Calculated properties

When Ge2MoO6 [C2/c] is calculated with r2SCAN+U+rVV10, with HSE06's ε∞, the maximum zone-center phonon frequency with LO-TO splitting is 1008 cm-1 and the summed width of the hyperbolic frequency windows is 525 cm-1.
When BaO$_3$Sr$_2$ [P-3m1] is calculated with Boltzmann equation in r2SCAN, the coherence fraction κ$_C$/(κ$_P$ + κ$_C$) at 300 K from r2SCAN BTE calculations is 6.23 %, the lattice thermal conductivity anisotropy ratio κ$_{max}$/κ$_{min}$ at 300 K (BTE, r2SCAN) is 1.02, the lattice contribution to the thermal conductivity along the least conducting axis at 300 K, calculated by solving the BTE with the r²SCAN functional is 4.15 W/m-K, the mean phonon Γ/ω (r2SCAN, 300 K) is 3.8 % and the r2SCAN direction-averaged lattice thermal conductivity κ$_L$ at 300 K is 4.21 W/m-K.
When Al$_3$MgNi [P2$_1$/m] is calculated with DFT (r2SCAN), the mass per unit volume is 3.37 g/cm3, the decomposition energy (negative if stable) is 39 meV per atom, the energy of cohesion is 3.73 eV per atom and the DOS(E$_F$) is 0.35 per eV per atom.
Measurements on HgPo (Fm-3m) find a volume of 30.52 Å³/atom (diffraction). When NaCl-type HgPo is calculated with hybrid DFT (HSE06), the average volume per atom is 30.2 Å³ per atom.
We ran hybrid DFT (HSE06) on Ba2PbCeO6 [R-3] and found that its calculated electronic band gap is 3.76 eV.
We ran HSEsol on Br$_4$SeTl$_2$ [I4/mmm] and found that its clamped-ion dielectric permittivity ε(∞) is 4.64, its frequency of the lowest Γ-point optical mode is 20 cm-1 and its maximum zone-center phonon frequency with LO-TO splitting is 211 cm-1.
We ran DFT (r2SCAN) on the (11-1) surface of CuGeSiP3 [Cm] and found that its surface formation energy is 0.84 J/m2.
When the (001) surface of ScMn4Al8 [I4/mmm] is calculated with DFT (r2SCAN), the surface formation energy is 1.73 J/m2.
We ran hybrid DFT (HSE06) on Ho3FeO6 [R-3] (remark: 4f levels left out) and found that its calculated electronic band gap is 3.93 eV.
When pyrochlore Lu$_2$Mn$_2$O$_7$ is calculated with r2SCAN+U, the mass per unit volume is 8.04 g/cm3 and the decomposition energy (negative if stable) is -66 meV per atom.
When F$_6$MnNaRb$_2$ [I4/mmm] is calculated with r2SCAN+U, the bulk modulus K is 47 GPa.
We ran Meep, on r2SCAN on N$_6$TiY$_8$ [R-3] and found that its 365 nm extinction ratio as a wire-grid polarizer is 8.9 dB and its wire-grid polarizer transmittance at 365 nm is 71 %.
We ran DFT (r2SCAN) on a (130) slab of NZnZr$_3$ [Cmcm] and found that its workfunction is 3.71 eV.
When In2GeTe [I-42d] is calculated with DFT (r2SCAN), the highest principal lattice thermal conductivity (LTC) at 300 K from an r2SCAN phonon BTE calculation is 5.72 W/m-K.
We ran r2SCAN+DMFT at 600 K with a fixed double counting, paramagnetic, with an assumed rate for phonons on Ga$_3$Mn [P4$_2$/mnm] and found that its DMFT resistivity at 600 K is 340 μΩ·cm.
We ran DFT (r2SCAN) on O$_7$Si$_2$Y$_2$ [P2$_1$/m] and found that its ΔH$_f$ is -3.50 eV per atom.